compound	space group	system	experiment	theory	calculated minimum vertical band gap [eV]
(10$\bar{1}$0) hexagonal CdTe surface	P6$_{3}$mc, no. 186	film 15.9 angstroms in thickness	CdTe (P63mc): band gap 1.47 eV (film, UV-Vis absorption)	HSE03	1.781
(100) ordered Sn$_{0.5}$Si$_{0.5}$O$_{2}$ surface	P$\bar{4}$2$_{1}$m, no. 113	film 4.5 angstroms in thickness	-	HSE06@PBE	4.312
ordered Zr$_{0.5}$Ti$_{0.5}$O$_{2}$	C2/m, no. 12	-	Zr0.5Ti0.5O2 (alloy, Pbcn): band gap 3.65 eV (diffuse reflectance at room temperature)	PBEsol	3.379
ordered Cd$_{0.5}$Zn$_{0.5}$S$_{0.5}$Se$_{0.5}$	P3m1, no. 156	-	Cd0.5Zn0.5S0.5Se0.5 (wurtzite, P63mc): band gap 2.43 eV (film, 300 K, optical transmission)	PBE0@PBE	2.714
WSTe	R3m	sheet, 2 layers	-	HSE06@PBE	1.069
BiO$_{4}$P	Cmcm, no. 63	-	-	r2SCAN	4.635
ordered InTe$_{0.5}$Se$_{0.5}$	R3m, no. 160	isolated sheet, thickness of 2 layers	-	PBEsol+D3(BJ)	0.730
(11$\bar{2}$0) GaO$_{4}$ScZn surface	R3m, no. 160	film 8.2 angstroms in thickness	-	r2SCAN	3.138
BN	P$\bar{6}$m2, no. 187	isolated sheet, thickness of 3 layers	BN (hexagonal (layered), P63/mmc): smallest direct gap 6.42 eV (film, 300 K, photocurrent excitation spectroscopy)	rev-vdW-DF2	4.531
(11$\bar{2}$0) ordered Cd$_{0.5}$Zn$_{0.5}$Te surface	R3m, no. 160	film 9.0 angstroms in thickness	-	PBE	1.543
ordered CdSe$_{0.25}$Te$_{0.75}$	R3m, no. 160	-	-	PBE	0.277
(111) antifluorite K$_{2}$S surface	-	film 8.6 angstroms in thickness	-	r2SCAN	2.603
(001) HfSe$_{2}$ surface	P2$_{1}$/c, no. 14	film 13.2 angstroms in thickness	bulk HfSe2 (1T, P-3m1): smallest direct gap 2.02 eV (reflectivity)	r2SCAN	1.359
(11$\bar{2}$0) AlGa$_{2}$P$_{3}$ surface	P3m1, no. 156	film 3.8 angstroms in thickness	-	PW91	2.153
(11$\bar{2}$0) ordered Hg$_{0.5}$Mg$_{0.5}$Se$_{0.5}$Te$_{0.5}$ surface	R3m, no. 160	film 9.0 angstroms in thickness	-	PBE+D3(BJ)	1.640
(001) CaC2-type BaO$_{2}$ surface	-	film 10.1 angstroms in thickness	-	HSE06@PBE	4.108